Compound  Symmetry  System  Method  Volume per atom [Å^3/atom]  experiment
monoclinic PbTiTa2Se8  Cm, no. 8  biaxial ε∥ = +0.8%, (001) plane  DFT (PBEsol)  26.8  -
La2O2Se  P-3m1  +2% uniaxial strain along [0001]  PET-OMat-S (machine-learned potential)  21.1  unstrained La2O2Se (P-3m1): volume 20.44 Å³/atom (diffraction)
RbOs2C6  Fd-3m  -  r2SCAN+rVV10  18.8  -
tetragonal ordered PbS0.5Te0.5  P4/nmm, no. 129  at 3 GPa  DFT (PBEsol)  28.2  -
monoclinic Co2CuAl3  C2/m, no. 12  -  PET-OMat-S (machine-learned potential)  12.7  -
tetragonal MgYLuO4  I4mm, no. 107  -  SevenNet-l3i5 (machine-learned potential)  12.0  -
CsReN2F2  C2/c  +2% uniaxial strain along [100]  PET-OMat-S+D3(BJ) (machine-learned potential)  19.4  -
trigonal ordered In0.5Al0.5Sb  P3m1, no. 156  -  PET-MAD-S 1.6 (machine-learned potential)  32.1  -
MgO  Fm-3m  -  DFT-LDA  9.2  volume 9.35 Å³/atom (300 K, diffraction)
Ho3Co3Ge4  I-43d  -  DFT (PBE)  18.3  -
MgTiO3  P4mm  at 15 GPa  DFT-LDA  10.3  MgTiO3 (R-3) at ambient pressure: volume 10.25 Å³/atom (diffraction)
orthorhombic TlInAsBr  Fmmm, no. 69  -  PET-OMat-S (machine-learned potential)  30.9  -
orthorhombic Zn3V2O8  Cmce, no. 64  biaxial ε∥ = +2.4%, (100) plane  SevenNet-0+D3(BJ) (machine-learned potential)  11.7  -
tetragonal LaFe2P2  I4/mmm, no. 139  biaxial ε∥ = -0.8%, (001) plane  DFT (PBE)  15.8  -
orthorhombic TiVGe2  Pmmm, no. 47  at 6 GPa  DFT (PBEsol)  14.2  -
tetragonal Cs3ZnBr5  I4/mcm, no. 140  -  SevenNet-0 (machine-learned potential)  41.8  -